Computed values

At the DFT-PBEsol level, NiPtGeSi(010) surface (Pmc2_1, no. 26) (t_film = 11.9 Å) shows a calculated band gap of 0.0 eV.
In experiments on Ga2O3 (C2/m), the electron affinity is 4 eV. According to HSE06@PBE, the (0001) surface of alpha-Ga2O3 (R-3c) (6.7 Å film) has an electron affinity of 3.5 eV.
At the DFT-r2SCAN level, Al substituting for Cd (site 4 of 4) in MgCd4ZnTe6 (Cm) (1 in 12) (remark: doubtful: it includes the strain energy of another functional's geometry) shows a substitution energy of 1.2 eV.
When GaTe0.5Se0.5 (alloy, monoclinic, C2/m) is measured, the band gap is 1.8 eV (nanostructure, photoluminescence). At the HSE06@PBE level, a sheet of Ga2TeSe (Cm) (2 layers) shows a calculated band gap of 1.9 eV.
At the DFT (LDA) level, Al2AgCo(110) surface (P4/mmm, no. 123) (t_film = 6.1 Å) (remark: doubtful) shows a spin polarisation near the Fermi level of -10.36 %.
At the PET-OMat-S (machine-learned potential) level, SnNiAg2 (P4/nmm, no. 129) shows an energy of formation of 0.0 eV per atom.
At the PBE+D3(BJ) level, neutral interstitial tellurium (Te_i) in ordered WSe1.75Te0.25 (P3m1, no. 156) (36-atom host supercell) shows a largest shift of a host atom of 1.836 Å.
According to GFN1-xTB (tight binding), ordered Ge0.25Si0.75 (R3, no. 146) has a calculated widest gap near the Fermi level of 0.356 eV and a calculated gap between filled and empty levels of 0.356 eV.